Simulation summary

MnFe2Ni9 [No. 65], at p = 9 GPa by r²SCAN => magnetic moment per atom 1.3 Bohr magnetons per atom
Ta5B2Si [No. 140], at the lattice parameters of V5B2Si by r²SCAN => electronic density of states near the Fermi level (within about 0.4 eV) 0.316 states/eV per atom
RhAl7 [Pmmm] by LDA => electronic density of states near the Fermi level (within about 0.2 eV) 0.322 states/eV per atom
HfNbTi2O8 [No. 8], -0.75% (001) biaxial strain by GGA-PBE => strain energy Es 1.535 meV/atom, direction-averaged in-plane stress σip (positive for tension) -2.441 GPa
HfSeS [P-3m1] by PBE+D3(BJ) => C33 45.19 GPa, C44 13.01 GPa, Poisson's ratio (Voigt–Reuss–Hill average) 0.209
B2 MgPd by GGA-PBE => volume per atom 16 Å^3/atom; vs experiment: volume = 15.19 Å³/atom (diffraction)
VCo3N [Pm-3m] by SevenNet-l3i5 (machine-learned potential) (remark: without LO-TO splitting) => highest Γ-point phonon frequency 586 cm^-1
Mn3Co3GaPb [P4mm] by SevenNet-l3i5 (machine-learned potential) => frequency of the lowest Γ-point optical mode (negative values denote imaginary frequencies) 92.13 cm^-1
W4Mo2Ir3Ag3 [No. 6], (001) biaxial strain, ε∥ = -3%, ε⊥ = 0 by r²SCAN => average nearest-neighbor distance ⟨dNN⟩ 2.679 Å, minimum first-shell distance around Ag 2.678 Å, maximum first-shell bond length around silver 2.813 Å
PbSb2O6-type strontium metaantimonate, -1.2% (0001) biaxial strain by GGA-PBE => εzz (z normal to the (0001) plane) 1.126 %
zinc(II) sulfide [No. 156] by r²SCAN => a 3.809 Å, c 31.12 Å, crystal density 4.138 g/cc, average nearest-neighbor distance ⟨dNN⟩ 2.333 Å, minimum first-shell distance around S 2.332 Å, maximum first-shell bond length around sulfur 2.338 Å; vs experiment: ZnS (α (hexagonal), P63mc): density = 4.09 g/cm³ (theoretical density)
barium manganese trioxide [No. 186] by GGA-PBEsol (remark: not the ground state) => crystal density 5.894 g/cc, average nearest-neighbor distance ⟨dNN⟩ 2.088 Å, a 5.673 Å, c 4.858 Å, shortest interatomic distance involving Mn 1.898 Å; vs experiment: density = 6.06 g/cm³ (α, BaNiO3 type, pycnometry), a = 5.672 Å (α, BaNiO3 type, X-ray diffraction)
rock-salt SrS [Fm-3m] by GGA-PBE => average electron effective mass 0.42 m_0
1T-lithium vanadium disulfide by GGA-PBE => electronic density of states near the Fermi level (within about 0.2 eV) 0.424 states/eV per atom, average vF 3.038 10⁵ m/s
W3MoS4Se4 [No. 6], +0.75% [010] uniaxial strain by GGA-PBE => direction-averaged hole mass mh (harmonic mean) 0.764 m_0
AlGaSe3 [No. 155] by GGA-PBEsol => crystal density 5.317 g/cc, average nearest-neighbor distance ⟨dNN⟩ 2.526 Å, a 6.442 Å, c 17.40 Å, average Se-site bond length (4 nearest neighbors) 2.575 Å
MoReTe4, 2D form by LDA => work function Φ 4.5 eV
LiFeNbO4 [Imma], +2.4% uniaxial strain along [100] by PET-OMat-S (machine-learned potential) => volume per atom 12 Å^3/atom
HfWO5 [I4mm], at 8 GPa by HSE06@PBE => theoretical minimum direct energy gap 3.460 eV
GaBP2 [P3m1] by revPBE => E_form -0.1 eV per atom
barium monosulfide [No. 225], at the lattice parameters of PbS by r²SCAN => average nearest-neighbor distance ⟨dNN⟩ 2.987 Å, average Ba-site bond length (6 nearest neighbors) 2.987 Å
barium triselenide [No. 113], +2.25% (001) biaxial strain by WC => frequency of the lowest Γ-point optical mode (negative values denote imaginary frequencies) 52.36 cm^-1
MoSeTe [P-6m2] by LDA (remark: without LO-TO splitting) => highest Γ-point phonon frequency 342 cm^-1
HfW3C2 [No. 194], -1% (0001) biaxial strain by vdW-DF-cx => electronic density of states near the Fermi level (within about 0.4 eV) 0.704 states/eV per atom, strain energy Es 3.019 meV/atom, direction-averaged in-plane stress σip (positive for tension) -4.249 GPa